Calculated properties

orthorhombic ordered Cd0.75Hg0.25S in Pmm2, No. 25 by hybrid DFT (HSE06) => calculated E_g 1.64 eV
orthorhombic hafnium rhodium phosphide HfRhP in Pnma, No. 62, under biaxial strain of +3% in the (001) plane, other dimensions fixed by DFT (r2SCAN) => calculated E_g 0.00 eV
tetragonal Ba2GaO3Br in P4/nmm, No. 129, at a pressure of 6 GPa by revPBE0 => calculated E_g 4.45 eV
tetragonal lead cadmium fluoride PbCdF4 in P4/mmm, No. 123, at a pressure of 15 GPa by hybrid DFT (HSE06) => atomic volume 13.5 Å³ per atom
monoclinic Cu2Ni3Sn2 intermetallic in C2/m, No. 12, at a pressure of 9 GPa by vdW-DF2 => DOS near E_F (about ±0.2 eV) 0.586 states/eV per atom
CuCrO4 in Cmcm, -0.8% uniaxial strain along [100] by DFT (r2SCAN) (remark: doubtful: this method may have relaxed the cell to another structure than the given one) => lattice parameter along the a axis 5.465 Å, length of lattice vector b 8.095 Å, cell parameter along the c axis 6.293 Å, mass density 4.284 g/cm3; vs observed: CuCrO4 (CrVO4 structure type, orthorhombic, Cmcm): a = 5.439, b = 8.972, c = 5.89 Å (300 K, Cmcm setting, x-ray powder diffraction, on the paper's own axes)
Be4FeSi in F-43m by PET-OMat-S (machine-learned potential) => longitudinal acoustic velocity (polycrystalline average) 9.861 km/s, transverse elastic wave velocity in the polycrystal 6.433 km/s, θ_D from the mean sound velocity 1034 K
monoclinic Hf5Se3S in Cm, No. 8, at the lattice parameters of Ti5Se3S by DFT (LDA) => calculated E_g 0.00 eV